La3Al15Ti5O37 (Cc): calculated and measured properties

Volume: calculated: DFT-HSE06 10.37 Å³/atom; DFT-PBEsol 10.37 Å³/atom; MACE-MPA-0 (machine-learned potential) 10.72 Å³/atom | experiment: 9.93 Å³/atom (293 K, diffraction)